Mg₂Cd₂Zn₂SeS₅ [P1] by r2SCAN+D3(BJ) (remark: doubtful: it includes the strain energy of another functional's geometry) → formation energy -1.16 eV per atom
AuCu₆Si [P6̄m2] by DFT-r2SCAN (remark: doubtful) → mean density of states in a window of roughly ±0.2 eV centred on EF 0.315 states/eV per atom
Ba₄SeTe₃ [Pmmm], (001) plane strained biaxially by -2.4% by DFT-r2SCAN → atomic volume 40.9 Å^3/atom
Cd₃Zn₂Se₂Te₃ [R3m], (0001) plane strained biaxially by +0.75% by r2SCAN+D3(BJ) → E(ε) − E(0) 0.931 meV atom⁻¹, average in-plane stress (σxx + σyy)/2 (tensile > 0) 0.668 GPa
ZnNi2Cu3 [P6/mmm] by DFT-PBEsol → elastic tensor component C33 304.0 GPa, elastic tensor component C44 54.10 GPa, νH 0.313, longitudinal sound speed in the polycrystalline material 5.368 km s⁻¹, polycrystalline transverse sound velocity 2.799 km s⁻¹, elastic Debye temperature θD 402.6 K
Zn₄HgS₅ [R3m] by DFT-r2SCAN (remark: doubtful) → mean phonon thermal conductivity κph at a temperature of 300 K 2.986 W m-1 K-1, lattice thermal conductivity κL along c at 300 K 0.911 W m-1 K-1, mean phonon thermal conductivity κph at 300 K, excluding phonon-isotope scattering 3.111 W m-1 K-1
InGa₂Al₃P₆ [P4̄m2], under 1 GPa by DFT-PBEsol → atomic volume 20.9 Å^3/atom
HfMo₃C₄ [Cmmm], keeping the HfTa₃C₄ lattice by HISS → mean density of states in a window of roughly ±0.2 eV centred on EF 0.419 states/eV per atom
CH₂ClF [P2₁] by HSE06+D3 (remark: doubtful: two programs disagree under rVV10) → b-axis lattice constant 4.212 Å, cell length c 6.862 Å [measured: a = 6.768, b = 4.148, c = 5.021 Å (30 K, neutron powder diffraction, on the paper's own axes)]
ZnTlAsSe [R3m] by DFT-PBEsol → B0 52 GPa
NiAu₂In [P4/mmm] by DFT-HSE06 → mean density of states in a window of roughly ±0.2 eV centred on EF 0.386 states/eV per atom, average electron speed at the Fermi level 8.124 10⁵ m/s
CoZrF₆ [R3̄] by DFT-r2SCAN (remark: doubtful: the cell may not be fully relaxed) → frequency of the lowest Γ-point optical mode (negative values denote imaginary frequencies) -25.90 1/cm
Lu2C3N6 [R-3c] by DFT-HSE06 → frequency of the lowest Γ-point optical mode (negative values denote imaginary frequencies) 55.68 1/cm
Ag₂Ga₂S₃Te [C2] by DFT-PBEsol (remark: without LO-TO splitting) → top zone-centre optical mode 337 1/cm
BaSrCaF₆ [Imm2] by DFT-PBEsol → computed bandgap energy 6.77 eV
EuPtAgGe2 [I-4m2] by DFT-PBEsol (remark: not the ground state; without LO-TO splitting) → top zone-centre optical mode 242 1/cm